Computed values

Calculations on Sr2NbZrO6 (space group P4/mmm) (at 2 GPa) with DFT-PBEsol yield a density of states within about 0.2 eV of the Fermi energy of 0.208 states/eV per atom.

Calculations on trigonal C3 Hf1 Mo1 Ta1 (space group P-3m1, No. 164) (at 10 GPa) with DFT-r2SCAN yield a volume change of -3.001 %.

With DFT-r2SCAN, we obtain for tetragonal K1 La1 O6 Ti2 (space group P4/mmm, No. 123) (remark: doubtful) a m_e* of 0.66 m_e.

Calculations on monoclinic Ge1 Si3 (space group P2/m, No. 10) (+1% uniaxial strain along [100]) with GFN1-xTB (tight binding) yield a lowest ω_opt(Γ) (< 0 if imaginary) of 68.65 cm⁻¹.

With PBE+D3(BJ), we obtain for In3GaSe2S2 (space group P3m1) (-1.2% biaxial strain in the (0001) plane) a calculated E_g (direct) of 0.891 eV.

Calculations on B2 YRh (space group Pm-3m, No. 221) with DFT (LDA) yield a C44 of 41.38 GPa, a Poisson's ratio from the Hill-averaged bulk and shear moduli of 0.370, a longitudinal wave velocity of the polycrystalline aggregate of 4.635 km s⁻¹, a transverse wave speed c_T in a polycrystalline solid of 2.105 km s⁻¹ and a Debye temperature Θ_D from the average sound velocity of 265.7 K.

With DFT-r2SCAN, we obtain for Hf2ZrVO8 (space group Cmmm) (-1.2% biaxial strain in the (001) plane) an atomic volume of 11.7 Å3/atom.

With DFT-PBEsol, we obtain for beta1-PdZn (+1.6% uniaxial strain along [001], other dimensions held) (remark: without LO-TO splitting) a highest phonon wavenumber at q = 0 (without LO–TO splitting) of 207 cm⁻¹.

With rev-vdW-DF2, we obtain for NbPBr (space group P3m1) a density of states within about 0.2 eV of the Fermi energy of 1.138 states/eV per atom and an average v_F of 2.261 10⁵ m/s.

Calculations on orthorhombic Mo3 S8 W1 (space group Pmm2, No. 25) (+5.4% shear strain between [100] and [010]) with r2SCAN+D3(BJ)-ATM+SOC yield a calculated E_g (direct) of 1.456 eV.

Calculations on rhombohedral Al1 In1 O6 Sn2 (space group R3, No. 146) with DFT-PBEsol yield a calculated band gap E_g of 1.15 eV.

Calculations on TaMoN2 (space group P-3m1) with DFT-PBE yield a density of states within about 0.2 eV of the Fermi energy of 0.393 states/eV per atom.

With DFT-PBE, we obtain for orthorhombic Ge5 Si3 Sn2 (space group Imm2, No. 44) (+2% biaxial strain in the (001) plane) an atomic volume of 25.4 Å3/atom.

With DFT (LDA), we obtain for tetragonal Al2 Bi1 La1 O6 (space group I-42m, No. 121) (+0.75% uniaxial strain along [100]) (remark: doubtful) a hole eff. mass (directional harmonic avg.) of 1.429 m_e.

Calculations on cubic perovskite BaBiO3 with revTPSS yield a formation energy of -1.89 eV atom⁻¹.

In the lab, B1 N1 (P-6m2) at ambient pressure shows an optical gap of 6.04 eV (deep-UV cryogenic micro-photoluminescence of the exciton). Calculations on hexagonal B1 N1 (space group P-6m2, No. 187) (at 2 GPa) with rVV10 yield a calculated band gap E_g of 4.27 eV.

Calculations on a sheet of Ga1 In3 Se2 Te2 (+2% uniaxial strain in its plane, at right angles to a shortest lattice vector) with DFT-PBEsol yield a hole eff. mass (directional harmonic avg.) of 0.230 m_e, a strain energy of 1.765 meV atom⁻¹ and an in-plane uniaxial stress (+ tensile, − compressive) of 0.925 N/m.

Calculations on monoclinic Pb4 S1 Se1 Te2 (space group P2/m, No. 10) with PW91 yield an atomic volume of 31.7 Å3/atom.

With DFT-PBEsol, we obtain for rhombohedral Al1 As1 Ga1 Sb1 (space group R3m, No. 160) (+2.4% biaxial strain in the (0001) plane) a lowest ω_opt(Γ) (< 0 if imaginary) of 49.86 cm⁻¹.

With CHGNet 0.3.0+D3(BJ) (machine-learned potential), we obtain for Ga1 Sb1 an atomic volume of 28.3 Å3/atom.

With PET-OMAD-S (machine-learned potential), we obtain for trigonal Si5 Sn1 (space group P3m1, No. 156) (on the lattice of GeSi5) a Voigt–Reuss–Hill shear modulus of 36.20 GPa, a Young's modulus E in the Hill approximation of 97.52 GPa, a C11 of 161.6 GPa, a C12 of 82.19 GPa, a C13 of 73.52 GPa and a C33 of 174.6 GPa.

With DFT-PBEsol, we obtain for orthorhombic O4 Ti1 Zr1 (space group Pmn21, No. 31) (-2% biaxial strain in the (001) plane) a hole eff. mass (directional harmonic avg.) of 3.563 m_e, a strain energy of 1.722 meV atom⁻¹ and a direction-averaged in-plane stress σ_ip (positive for tension) of -0.624 GPa.

Calculations on InGa3Se2S2 (space group P3m1) (+2.4% biaxial strain in the (0001) plane) with PBE+D3(BJ) yield a lattice parameter along the a axis of 3.844 angstrom, a unit-cell parameter c of 15.67 angstrom, a volumetric mass density of 4.520 g cm⁻³, a ⟨d_NN⟩ of 2.482 angstrom, a shortest Se–neighbor distance in the first coordination shell of 2.502 angstrom and a largest Se–ligand distance in the first coordination shell of 2.504 angstrom.

Calculations on tetragonal Hf1 O6 Sn1 Sr2 (space group I4/m, No. 87) (-3% biaxial strain in the (001) plane, other dimensions held) with DFT-PBEsol yield a ⟨d_NN⟩ of 2.121 angstrom, a shortest Sr–neighbor distance in the first coordination shell of 2.527 angstrom and a largest Sr–ligand distance in the first coordination shell of 2.765 angstrom.